Calculated properties

[DFT-PBEsol] CaZn2O3 (P3m1), at 12 GPa (remark: doubtful): orientationally averaged electronic relative permittivity ε_r,∞ = 4.491, polarization-averaged long-wavelength refractive index = 2.119
[DFT-PBEsol] Nb₂MnSe₄ (#12), spins alternating (010) planes: volume per atom = 19.1 Å3/atom
[DFT-HSE06] NaCl-type zirconium monosulfide: Fermi-surface average of v_F = 9.427 10⁵ m/s, total-energy difference E − E_P4/nmm = 119.8 meV atom⁻¹
[GAM] PtNiCu₂Al₆ (#156): volume per atom = 15.0 Å3/atom
[LAK] Mg₂Cu₄SiGeS₆Se₂ (#8), at 15 GPa: electron band mass = 0.46 m_0
[DFT-PBEsol] RhSn₂ (#64), +2% uniaxial strain along [100]: volume per atom = 20.4 Å3/atom; vs measured: unstrained RhSn2 (I4/mcm): volume 19.25 Å³/atom (diffraction)
[DFT-PBEsol] titanium(IV) selenide (#60): reflectivity R(λ = 589 nm) = 49.77 %, refractive index at 589 nm = 2.853, optical extinction coefficient at a wavelength of 589 nm = 2.806, refractive index at 193 nm = 1.197, optical extinction coefficient at a wavelength of 193 nm = 1.350; vs measured: TiSe2 (P-3m1): refractive index 5.92
[r²SCAN+D3(BJ)] Hf₃VTe₈ (#166) (remark: doubtful: it includes the strain energy of another functional's geometry): ΔH_f = -0.82 eV per atom
[DFT-r2SCAN] HfTaIr₆ (#225): ΔH_f = -0.83 eV per atom
[DFT-r2SCAN] SrFeHgGa₂ (#123) (remark: not the ground state; doubtful): N(E) within ~0.2 eV of E_F = 0.362 states/eV per atom
[r²SCAN0] zirconium(IV) molybdate (#164): computed band gap = 5.60 eV
[DFT-PBEsol] TiWN₂ (#156): volume per atom = 11.7 Å3/atom
[PET-OMAD-S (machine-learned potential)] pyrite-type GeN₂: volume per atom = 8.6 Å3/atom
[revTPSS] tin(II) oxide (#64): electron band mass = 0.28 m_0
[DFT-r2SCAN] WRu₂Co (#166): ΔH_f = 0.21 eV per atom
[DFT-PBEsol] NaCuSe (#67), -1% biaxial strain in the (001) plane: energy at which optical absorption first reaches 10 per micrometre = 2.876 eV, reflectivity R(λ = 589 nm) = 21.14 %, refractive index at 589 nm = 2.702, optical extinction coefficient at a wavelength of 589 nm = 0.024, refractive index at 193 nm = 1.465, optical extinction coefficient at a wavelength of 193 nm = 1.422
[DFT-PBEsol] PtNi₄ (#139): crystallographic density D_x = 12.46 g/cc, mean NN distance = 2.466 Å, unit-cell parameter a = 2.591 Å, lattice parameter c = 17.05 Å, mean bond length between the Pt site and its 12 nearest neighbours = 2.602 Å
[HISS] ReFeRhGe (#216) (remark: doubtful; without LO-TO splitting): highest optical phonon frequency at Γ = 207 cm⁻¹
[DFT-r2SCAN] Pd₆HfGe₄ (#187), on the lattice of Ni6HfGe4: K_0 = 414 GPa
[SCAN] Y3CuAg2Al3 (P-62m) (remark: doubtful: it includes the strain energy of another functional's geometry): ΔH_f = -0.55 eV per atom
[DFT-HSE06] La4PtPS2 (P2/m): volume per atom = 26.6 Å3/atom
[GLLB-SC] β-iron disilicide, -1.5% biaxial strain in the (100) plane: electron band mass = 3.80 m_0
[r²SCAN+rVV10] GeSn₂Zn₃O₆ (#99): hole effective mass (harmonic mean over directions) = 0.868 m_0
[HSE06@PBE] potassium germanium fluoride (#164), -1.2% biaxial strain in the (0001) plane: computed minimum direct energy gap = 8.542 eV
[optPBE-vdW] InAlSe2 (P4/mmm): K_0 = 53 GPa
[HSE06+D3(BJ)] Zr₄N₄AtI₃ (#38): computed band gap = 1.72 eV
[rev-vdW-DF2] ZnSc₂Se₄ (#160): ΔH_f = -1.26 eV per atom
[DFT-r2SCAN] B3 beryllium telluride, -1.2% uniaxial strain along [110]: computed band gap = 2.26 eV; vs measured: unstrained BeTe (F-43m): band gap 2.8 eV (indirect)
[evGW0@r²SCAN] BeZnSeTe (#160): computed minimum direct energy gap = 3.011 eV
[DFT-HSE06] NbMo₁₅ (#221): K_0 = 284 GPa
[HSE12s] Bi₂Sb₂Se₃Te₃ (#6): computed band gap = 0.00 eV
[DFT-PBEsol] Fr₃HBr₂ (#164), on the lattice of Fr3HCl2: c33 = 20.89 GPa, c44 = 13.97 GPa, Poisson's ratio (Voigt–Reuss–Hill average) = 0.324, polycrystalline P-wave velocity = 2.025 km/s, isotropic aggregate V_S = 1.034 km/s, Debye temperature from elastic constants = 100.8 K